Simulation summary

Formula	Symmetry	Case	Theory	Result	lab value
Ba2GeAs4	I-42d, tetragonal	-	r2SCAN+rVV10	ρ 5.23 g cm⁻³; E_coh 3.82 eV/atom	-
MnSnO3	Pnma, orthorhombic	-	r2SCAN+U	mean atomic volume 11.5 Å³/atom	MnSnO3 (R-3): volume = 12.02 Å³/atom (diffraction)
MgZrFe4	F-43m, cubic	-	PBEsol	phonon contribution to the resistivity at T = 300 K along the best-conducting axis 22.03 μΩ-cm; mean spin polarisation of the phonon-limited current -24 %; abs(mean current spin polarization), e–ph scattering only 24 %; max. current spin polarization P_max over all directions (e–ph scattering only) 24 %	-
CaScAsF2	P3m1, trigonal	-	HSEsol	ΔE_f -2.89 eV/atom	-
Ni2Be3Si	R-3m, rhombohedral	(0001) slab, no spin	r²SCAN	γ_surf 1.59 J m-2	-
Tb2Au2Sn	P4/mbm, tetragonal	-	r²SCAN	ΔE_f -0.94 eV/atom	-
Cu2Mg2Hg3CdGa2Te10	C2, monoclinic	(10-1) slab	r2SCAN+rVV10	γ_surf 0.39 J m-2	-
Y4C3Br4	P2/m, monoclinic	-	r2SCAN+D4	net magnetic moment μ 0.00 Bohr magnetons per atom	-
CaSnTe2	C2/c, monoclinic	(221) slab	r2SCAN+rVV10	γ_surf 0.36 J m-2	-
SrSm2Se4	I-42d, tetragonal	(100) slab	r²SCAN	γ_surf 0.62 J m-2	-
BiRuF6	R-3	-	r²SCAN	mean atomic volume 15.1 Å³/atom	-
WO3	Pbcm, orthorhombic	-	HSE06	mean atomic volume 13.9 Å³/atom	WO3 (P21/c): volume = 13.24 Å³/atom (diffraction)